Simulation summary

When CdZn4Se5 [I-4m2] is calculated with LDA, the lattice parameter along the a axis is 3.997 angstrom, the lattice parameter c is 28.48 angstrom, the mass per unit volume is 5.613 g/cm³ and the ⟨d_NN⟩ is 2.438 angstrom. When CMoN₅Nb₅ [P3m1] (8 GPa) is calculated with WC, the electronic density of states near the Fermi level (within about 0.4 eV) is 0.486 states/eV per atom. When Co₃NiSi₄ [R3] (+1.5% [1-100] uniaxial strain) is calculated with SevenNet-0 (machine-learned potential), the volume per atom is 11.1 Å^3/atom. When a sheet of SnPt3S2Se6 (-1.6% uniaxial strain along a shortest lattice vector) is calculated with PBEsol, the E_vac − E_VBM is 5.37 eV. We ran PBE on CN₂Ti₂V [P-3m1] (remark: doubtful) and found that its lattice parameter along the a axis is 2.994 angstrom, its lattice parameter c is 7.324 angstrom, its mass per unit volume is 5.453 g/cm³ and its ⟨d_NN⟩ is 2.109 angstrom. When common salt is calculated with PBE0@PBE, the computed bandgap energy is 7.08 eV. When it is measured, the band gap is 9.0 eV. We ran MACE-MPA-0+D3(BJ) (machine-learned potential) on scandium orthoaluminate [C2/m] and found that its heat of formation is -3.42 eV atom⁻¹. When GeHfO₆Zn₂ [R3] ((0001) in-plane biaxial strain of -0.8%) is calculated with PBEsol, the lattice parameter along the a axis is 5.132 angstrom, the lattice parameter c is 13.88 angstrom, the mass per unit volume is 7.519 g/cm³, the ⟨d_NN⟩ is 1.945 angstrom, the minimum first-shell distance around Zn is 1.995 angstrom and the longest Zn–neighbour distance in the first coordination sphere is 2.237 angstrom. We ran PBE on ordered In₀.₂Sc₀.₈N [R-3m] and found that its elastic stiffness coefficient c13 is 88.50 GPa, its elastic stiffness coefficient c33 is 387.1 GPa, its elastic stiffness coefficient c44 is 109.1 GPa, its Poisson's ratio (Hill) is 0.225, its polycrystalline P-wave velocity is 8.408 km s⁻¹ and its transverse elastic wave velocity in the polycrystal is 5.008 km s⁻¹. When As₂PbS₄ [Pnma] (-0.75% [001] uniaxial strain) is calculated with PBE, the lattice parameter along the a axis is 9.520 angstrom, the lattice constant b is 3.760 angstrom, the lattice parameter c is 18.43 angstrom, the mass per unit volume is 4.885 g/cm³, the ⟨d_NN⟩ is 2.423 angstrom and the minimum first-shell distance around As is 2.277 angstrom. Experiment gives As2PbS4 (Pnma) a = 7.89, b = 4.19, c = 19.62 Å (diffraction, on the paper's own axes). Experiment gives unstrained As2PbS4 (sartorite, P21/c) a density of 5.1 g/cm³ (single crystal). We ran r2SCAN on Ba₂LaO₆Sb [R-3] and found that its volume per atom is 16.1 Å^3/atom. We ran LDA on BaO₆PbZr₂ [Pmm2] (+1.5% [001] uniaxial strain) and found that its strain energy is 1.584 meV/atom and its uniaxial normal stress (compression negative) is 2.407 GPa.